First-principles data

| formula | symmetry | method | remark | result | measured |
|---|---|---|---|---|---|
| MgAgGa2 | C2/c | r²SCAN | - | interband contribution to ε2 at 0.5 eV 120; interband contribution to ε2 at 0.75 eV 79; interband contribution to ε2 at 1 eV 63; interband contribution to ε2 at 1.25 eV 55; interband contribution to ε2 at 1.5 eV 47; interband contribution to ε2 at 2 eV 24 | - |
| In2CrF5 | P-1 | r²SCAN+U | - | elastic modulus c44 7.6 GPa; elastic modulus c55 9.4 GPa; elastic modulus c66 14.0 GPa; elastic modulus c14 0.0 GPa; elastic modulus c15 0.1 GPa; elastic modulus c16 -1.4 GPa | - |
| LaNi2Si | P6_3/mmc | r²SCAN | - | average QTAIM atomic volume of La 22.5 Å³; average QTAIM atomic volume of Ni 15.1 Å³; average QTAIM atomic volume of Si 17.2 Å³ | - |
| Au8Zn2Si | Immm | r²SCAN | - | mean Bader charge on gold atoms -0.32 e; mean Bader charge on zinc atoms 0.71 e; mean Bader charge on silicon atoms 1.11 e | - |
| NaSb(PO4)2 | C2/m | r²SCAN | - | principal component of the electric field gradient at the sodium site -1.97 ×10²¹ V/m²; EFG asymmetry parameter η at the Na site 0.22; magnitude of e²qQ/h at the Na site 4.94 MHz; highest nuclear quadrupole resonance frequency of sodium 2.49 MHz; principal component of the electric field gradient at the antimony site 3.77 ×10²¹ V/m²; EFG asymmetry parameter η at the Sb site 0.07 | - |
| Sr5Pb3 | I4/mcm | r²SCAN | - | 6s orbital population per Pb atom (occupied states) 1.8; normalized first moment of the occupied Pb 6s projected density of states about EF -7.90 eV; 6p orbital population per Pb atom (occupied states) 4.1; normalized first moment of the occupied Pb 6p projected density of states about EF -1.02 eV | - |
| Al2Se2BrCl | Cm | r²SCAN+rVV10 | - | 3p orbital population per Al atom (occupied states) 1.6; 4p orbital population per Se atom (occupied states) 4.5; mean energy of the filled selenium 4p states measured from the valence band edge -1.90 eV; 4p orbital population per Br atom (occupied states) 5.4; mean energy of the filled bromine 4p states measured from the valence band edge -1.54 eV; 3p orbital population per Cl atom (occupied states) 5.5 | - |
| Mg5Rh4In | P4/mmm | r²SCAN | metallic, and in good metals electrons carry most of the heat | B/G ratio 1.79; longitudinal acoustic velocity 4.94 km/s; shear wave velocity 2.80 km/s; Debye-averaged speed of sound 3.11 km/s; Debye temperature 367 K; glass limit of κ_lat 0.92 W m-1 K-1 | - |
| LuPaO4 | P4/mmm | r²SCAN shifted to the HSE06 gap | - | n(0) 2.15; ion-clamped dielectric constant 4.64; n at 589 nm 2.20; long-wavelength Δn 0.039; optical birefringence at 589 nm 0.045; Abbe's number 34 | - |
| Ca2HfH8 | Imm2 | r²SCAN | - | magnitude of e²qQ/h at the Hf site 2353 MHz; highest nuclear quadrupole resonance frequency of hafnium 503 MHz | - |
| Ti3Co | Cmcm | r²SCAN | - | distance between the nearest titanium and cobalt atoms 2.42 Å | - |
| KHgAuSe2 | P2/c | r²SCAN+SOC | - | magnitude of the valence-band spin splitting 0.00 meV; k-linear spin-splitting coefficient of the valence band 0.00 eV Å; spin-orbit-induced spin splitting in the conduction band 0.00 meV; CB spin-splitting coefficient α 0.00 eV Å | - |
| Cu2CrSe4 | P-42m | r²SCAN+rVV10 | - | B/G ratio 1.87; longitudinal acoustic velocity 3.10 km/s; shear wave velocity 1.73 km/s; Debye-averaged speed of sound 1.93 km/s; Debye temperature 204 K; glass limit of κ_lat 0.46 W m-1 K-1 | - |
| YZr2P3 | Immm | r²SCAN | - | L* 63; CIELAB a* 0.00; CIELAB b* -6; chroma in the CIE L*a*b* colour space 6 | - |
| AgIn3P2Se2 | P-4m2 | r²SCAN+rVV10 | - | hydrostatic pressure coefficient of the energy gap 49.9 meV/GPa; theoretical band gap volume deformation potential -3.08 eV; theoretical slope of the minimum direct gap vs. ln(V/V0) -3.08 eV; bulk modulus 61.8 GPa | - |
| C6H11Cd2Cl5N2O3 | P-1 | r²SCAN+rVV10 | - | mean atomic volume 12.6 A^3/atom | volume = 13.33 Å³/atom (296 K, diffraction) |
| Ti3Rh2Cu | Cmmm | r²SCAN | - | bandwidth of hyperbolic dispersion 0.00 eV; average interband ε₂ between 800 and 2500 nm 48 | - |
| PtC4O2N2H10Cl2 | P-1 | r²SCAN+SOC | - | r²SCAN bandgap including SOC 2.84 eV | - |
| Cu3Ge | Imm2 | r²SCAN | - | interband contribution to ε2 at 3 eV 9.3; interband contribution to ε2 at 5 eV 8.7 | - |
| V3Cr5 | P4/mmm | r²SCAN | - | mean atomic volume 12.8 A^3/atom | - |
| YbNiGa | Pnma | r²SCAN | - | mean Bader charge on ytterbium atoms 1.32 e; mean Bader charge on nickel atoms -0.91 e; mean Bader charge on gallium atoms -0.41 e | - |
| SrHgNiF6 | P-31c | r²SCAN+U | - | net spin moment 0.22 μB/atom | - |
| SrGeSe3 | C2/m | r²SCAN+SOC | - | magnitude of the valence-band spin splitting 0.00 meV; k-linear spin-splitting coefficient of the valence band 0.00 eV Å; spin-orbit-induced spin splitting in the conduction band 0.00 meV; CB spin-splitting coefficient α 0.00 eV Å | - |
| Sr2AgZn3 | Cm | r²SCAN | - | interband contribution to ε2 at 3 eV 7.2; interband contribution to ε2 at 5 eV 3.2 | - |
| Y2CoSi2 | C2/m | r²SCAN | - | principal component of the electric field gradient at the cobalt site -5.16 ×10²¹ V/m²; EFG asymmetry parameter η at the Co site 0.81; magnitude of e²qQ/h at the Co site 52.4 MHz; highest nuclear quadrupole resonance frequency of cobalt 10.4 MHz | - |
| Sc4W2Al3C3 | C2/c | r²SCAN | - | formation energy from the elements -0.54 eV atom⁻¹ | - |
| SiN2 | Pa-3 | r²SCAN+SOC | - | magnitude of the valence-band spin splitting 0.00 meV; k-linear spin-splitting coefficient of the valence band 0.00 eV Å; spin-orbit-induced spin splitting in the conduction band 0.00 meV; CB spin-splitting coefficient α 0.00 eV Å | - |
| ZrHSeI | R3m | r²SCAN+rVV10 | - | magnitude of e²qQ/h at the H site 0.036 MHz; highest nuclear quadrupole resonance frequency of hydrogen 0.027 MHz; principal component of the electric field gradient at the selenium site -1.93 ×10²¹ V/m²; EFG asymmetry parameter η at the Se site 0.00; principal component of the electric field gradient at the iodine site 12.5 ×10²¹ V/m²; EFG asymmetry parameter η at the I site 0.00 | - |
| Ba2FeScO5 | P21/m | r²SCAN+U | - | maximum spin moment within an atomic sphere 3.68 μ_B | - |
| Cs2NpB2O7 | C2/c | r²SCAN | - | net spin moment 0.08 μB/atom | - |
| inverse perovskite La3InN | - | r²SCAN+rVV10 | - | formation energy from the elements -1.06 eV atom⁻¹ | - |
| Y2PtGa3 | Cm | r²SCAN | - | 4d orbital population per Y atom (occupied states) 2.0; normalized first moment of the occupied Y 4d projected density of states about EF -2.49 eV; 5d orbital population per Pt atom (occupied states) 8.9; normalized first moment of the occupied Pt 5d projected density of states about EF -3.53 eV; 4s orbital population per Ga atom (occupied states) 1.1; normalized first moment of the occupied Ga 4s projected density of states about EF -6.83 eV | - |